| Crystal | Symmetry | System | Functional | Remark | ΔH_f [eV/atom] | expt. |
|---|---|---|---|---|---|---|
| antifluorite Mg2Sn | Fm-3m | - | GGA-PBEsol | - | -0.22 | formation enthalpy = -76.57 kJ/mol (antifluorite, 300 K) |
| Ge3C | P3m1, no. 156 | - | r2SCAN meta-GGA | doubtful: it includes the strain energy of another functional's geometry | 0.58 | - |
| HfZrTiSiO8 | P2, no. 3 | - | r2SCAN meta-GGA | doubtful: it includes the strain energy of another functional's geometry | -3.37 | - |
| CoPt2Ni | Cmmm | - | GGA-PBEsol | - | -0.08 | - |
| TiW2SSe5 | - | two-dimensional crystal | GGA-PBE | - | -0.72 | - |
| Co3NiCu2 | C2/m | - | DFT-LDA | - | 0.13 | - |
| Tl3VSe4 | I-43m, no. 217 | - | MACE-MPA-0 (machine-learned potential) | - | -0.56 | - |
| MnFe6 | C2/m, no. 12 | - | GGA-PBE | - | 0.03 | - |
| CdZnPbO4 | Pmma, no. 51 | - | GGA-PBE | - | -1.07 | - |
| RbYCdAs2 | Cmc21, no. 36 | - | GGA-PBEsol | - | -0.69 | - |
| Co5Ge2Si3 | C2/m | - | GGA-PBEsol | - | -0.35 | - |
| In6Al2P6SbAs | Cm, no. 8 | - | PET-MAD-S 1.6 (machine-learned potential) | - | -0.40 | - |
| ZrSn3Se8 | P-3m1 | sheet, 1 layer | LAK | doubtful: it includes the strain energy of another functional's geometry | -0.54 | - |
| Ti2SiGe3 | P2/c | - | GGA-PBEsol | - | -0.55 | - |
| Ga2AuBi3 | P6/mmm, no. 191 | - | PBE+D3(BJ) | doubtful: it includes the strain energy of another functional's geometry | 0.07 | - |
| CdHg3Se4 | P-43m, no. 215 | - | PET-OMAD-S+D3(BJ) (machine-learned potential) | - | -0.21 | - |
| Cu4BiP3S4 | Pm, no. 6 | - | GGA-PBEsol | - | -0.19 | - |
| C40 niobium disilicide | P6222, no. 180 | - | DFT-LDA | doubtful: it includes the strain energy of another functional's geometry | -0.64 | formation enthalpy = -138.2 kJ/mol |
| BaSrHfZrO6 | Cm, no. 8 | - | DFT-LDA | - | -3.85 | - |
| full-Heusler Ni2MnSn | - | - | GGA-PBEsol | - | -0.17 | formation enthalpy = -118.8 kJ/mol, or -0.3078 eV/atom (298 K, direct reaction calorimetry) |
| K2NiAs2 | Cmcm | - | PET-OMat-S (machine-learned potential) | - | -0.39 | - |
| Zr2TiNiSi4 | Pm, no. 6 | - | GGA-PBE | doubtful: it includes the strain energy of another functional's geometry | -0.63 | - |
| AlFeP2S6 | - | two-dimensional crystal | MACE-MPA-0 (machine-learned potential) | - | -0.43 | - |
| Al2InGaSb4 | P-42m, no. 111 | - | PET-OMat-S (machine-learned potential) | - | -0.12 | - |